Computed values

r2SCAN predicts that monoclinic ScBiO4 in No. 13 has a bulk modulus of 151 GPa. r2SCAN predicts that tetragonal Mn5V7C4 in No. 123 has a bulk modulus of 160 GPa. r2SCAN gives WRe in Fd-3m a bulk modulus of 327 GPa. r2SCAN predicts that orthorhombic YPO4 in No. 62 has a bulk modulus of 32 GPa. Experiment gives YPO4 (zircon, I41/amd) a bulk modulus of 132 GPa (ultrasound). r2SCAN predicts that tetragonal Be3P2 in No. 141 has a bulk modulus of 96 GPa. r2SCAN gives tetragonal AlYCaO4 in No. 107 a bulk modulus of 180 GPa. r2SCAN predicts that MgAl2SiC3 in Pnma has a bulk modulus of 161 GPa. SCAN predicts that orthorhombic VRhO4 in No. 30 has a bulk modulus of 221 GPa. r2SCAN+U predicts that Li2Ni5MnO8 in Immm has a bulk modulus of 176 GPa. r2SCAN+U gives Mg3Fe5Mo4O16 in P-1 a bulk modulus of 179 GPa. r2SCAN+U gives LaCoO3 in P21/m a bulk modulus of 169 GPa. Experiment gives LaCoO3 (R-3c) a bulk modulus of 134 GPa (powder, 120 K, neutron diffraction to 6 GPa). r2SCAN+rVV10 gives tetragonal Mn3GeTe in No. 129 a bulk modulus of 33 GPa. r2SCAN+U gives tetragonal CuBaO2 in No. 131 a bulk modulus of 113 GPa. In experiments on CuBaO2 (Im-3m), the bulk modulus is 114 GPa. r2SCAN predicts that trigonal V2TiO4 in No. 164 has a bulk modulus of 122 GPa. r2SCAN predicts that cubic SnNiTe in No. 198 has a bulk modulus of 87 GPa. r2SCAN gives V2P in Pnma a bulk modulus of 219 GPa.